Calculated properties

tetragonal HfPdCuSi₂ (#119), (100) slab, 3.8-Å-thick slab
functional: DFT (PBEsol)
surface energy γ: 2.01 J/m²

LiRaFeF6 (P312), (11-20) surface, 10.6 Å film
functional: DFT (PBEsol)
magnetization M: 0.56 Bohr magnetons per atom

tetragonal Cs₂IrBr₅ (#123)
functional: DFT (PBEsol)
lattice parameter along the a axis: 7.481 Å
c-axis length: 5.145 Å
D_calc: 4.945 g/cc
average distance from each atom to its closest neighbor: 2.796 Å
mean Ir–neighbor distance (6 nearest neighbors): 2.512 Å

monoclinic MgAl₆HfN₈ (#12), indium substituting for aluminum (In_{Al}) (site 1 of 3), on 1 of 12 sublattice sites
functional: r2SCAN meta-GGA
lattice parameter along the a axis: 19.41 Å
lattice parameter b: 2.979 Å
c-axis length: 5.115 Å
average distance from the impurity site to the 6 nearest atoms: 2.180 Å
relative change in mean atomic volume: 3.375 %

Ca2PdIn8 (P4/mmm)
functional: r2SCAN meta-GGA
single-crystal elastic constant C33: 81.02 GPa
single-crystal elastic constant C44: 28.10 GPa
Poisson's ratio (Voigt–Reuss–Hill average): 0.292

tetragonal Pb₃O₄, antimony substituting for lead (Sb_{Pb}) (6-fold site), on 1 of 12 sublattice sites
functional: HSE06 hybrid DFT
calculated width of the largest electronic gap close to E_F: 1.284 eV
calculated energy gap between occupied and unoccupied states: 0.000 eV
measured: undoped Pb3O4 (P42/mbc): band gap = 2.1 eV (powder, optical)

orthorhombic La₃Al₂Ga₂ (#71)
functional: HSE06 hybrid DFT
cell volume per atom: 27.4 Å^3/atom

rhombohedral PtPd₃Cu₃ (#148)
functional: DFT (PBEsol)
remark: without LO-TO splitting
maximum zone-center phonon frequency (no LO-TO splitting): 246 1/cm

orthorhombic MoP₂ (#36), niobium substituting for molybdenum (Nb_{Mo}), on 1 of 12 sublattice sites
functional: OFR2
remark: doubtful: it includes the strain energy of another functional's geometry
substitutional energy: -0.39 eV

trigonal Nb₃WCN₃ (#156)
functional: DFT (PBEsol)
wavenumber of the lowest-lying optical phonon at the Brillouin zone centre (negative if imaginary): 124.1 1/cm

tetragonal CoPd₂ (#139), (001) slab, 16.6-Å-thick slab
functional: DFT (PBEsol)
surface energy γ: 1.77 J/m²

3R-YCuO₂, phosphorus substituting for oxygen (P_{O}), on 1 of 26 sublattice sites
functional: r2SCAN meta-GGA
substitutional energy: 6.06 eV